Simulation summary

Ga₅InAs₆ (P31m), +3% uniaxial strain along [11-20], other dimensions held by hybrid DFT (HSE06) (remark: without LO-TO splitting) -> top zone-centre optical mode 260 cm-1
InAl₂Y₆Zn₃ (Immm) by DFT (r2SCAN) (remark: without LO-TO splitting) -> top zone-centre optical mode 259 cm-1
Al₃PAsSb (P3m1) by DFT (r2SCAN) (remark: without LO-TO splitting) -> top zone-centre optical mode 433 cm-1
ZrHf2Ru (P4mm) by optPBE-vdW (remark: without LO-TO splitting) -> top zone-centre optical mode 194 cm-1
Al₂PtNi (P4/mmm), on the lattice of RuPtAl2 by optB88-vdW (remark: without LO-TO splitting) -> top zone-centre optical mode 298 cm-1
ZnY₂BaSe₅ (I4/mcm) by PET-MAD-S 1.6 (machine-learned potential) (remark: without LO-TO splitting) -> top zone-centre optical mode 274 cm-1
A15 IrV₃ (Pm-3n) by PET-OMat-S (machine-learned potential) (remark: doubtful: the differences between the cells may be largely numerical noise or rounding; without LO-TO splitting) -> top zone-centre optical mode 332 cm-1
CaMg2Sb2 (P-3m1) by DFT (PBEsol) (remark: without LO-TO splitting) -> top zone-centre optical mode 244 cm-1
OsBeSi (I4mm) by MACE-MPA-0 (machine-learned potential) (remark: without LO-TO splitting) -> top zone-centre optical mode 523 cm-1
zinc blende ZnS, +6.75% shear strain between [110] and [001] by DFT (r2SCAN) (remark: without LO-TO splitting) -> top zone-centre optical mode 280 cm-1; vs observed: unstrained ZnS (F-43m): highest zone-centre phonon = 277 cm⁻¹ (Raman scattering at room temperature)
IrKTe₂ (P-3m1) by DFT (PBEsol) (remark: without LO-TO splitting) -> top zone-centre optical mode 185 cm-1
CuAu-ordered silver indium disulfide by vdW-DF (remark: without LO-TO splitting) -> top zone-centre optical mode 263 cm-1
SnPtTi₆ (Pm-3) by DFT (PBEsol) (remark: without LO-TO splitting) -> top zone-centre optical mode 321 cm-1
1T-palladium diselenide (P-3m1), at 10 GPa by rev-vdW-DF2 (remark: without LO-TO splitting) -> top zone-centre optical mode 241 cm-1; vs observed: PdSe2 (orthorhombic puckered pentagonal layered, Pbca) at ambient pressure: highest zone-centre phonon = 271.5 cm⁻¹ (300 K, Raman)
HgMn₃S₂Te₂ (P3m1) by DFT (PBEsol) (remark: not the ground state; without LO-TO splitting) -> top zone-centre optical mode 296 cm-1
C3BrN (P21/m) by HSE06+D3 (remark: without LO-TO splitting) -> top zone-centre optical mode 2391 cm-1
TiGe₃C₄ (P3m1) by GFN1-xTB (tight binding) (remark: without LO-TO splitting) -> top zone-centre optical mode 743 cm-1
BiTe (Fm-3m), on the lattice of InTe by DFT (PBEsol) (remark: without LO-TO splitting) -> top zone-centre optical mode 134 cm-1; vs observed: BiTe (P-3m1): highest zone-centre phonon = 128 cm⁻¹ (film, Raman at room temperature)
MoWSnTe₆ (Cm) by r2SCAN+rVV10 (remark: without LO-TO splitting) -> top zone-centre optical mode 258 cm-1
Zr3MoIr2 (Cmmm), on the lattice of Ti3MoIr2 by PET-MAD-S 1.6 (machine-learned potential) (remark: without LO-TO splitting) -> top zone-centre optical mode 297 cm-1
Mo₃CrZrTi (R3m) by DFT (PBEsol) (remark: without LO-TO splitting) -> top zone-centre optical mode 360 cm-1
C2INO (P-1), at 8 GPa by r2SCAN+D3(BJ) (remark: without LO-TO splitting) -> top zone-centre optical mode 2270 cm-1
PbBrI (P2₁/m), -1% biaxial strain in the (100) plane by r2SCAN+rVV10 (remark: without LO-TO splitting) -> top zone-centre optical mode 125 cm-1
ZnPS3 (C2/m) by rVV10 (remark: without LO-TO splitting) -> top zone-centre optical mode 525 cm-1; vs observed: highest zone-centre phonon = 577.5 cm⁻¹ (293 K, Raman)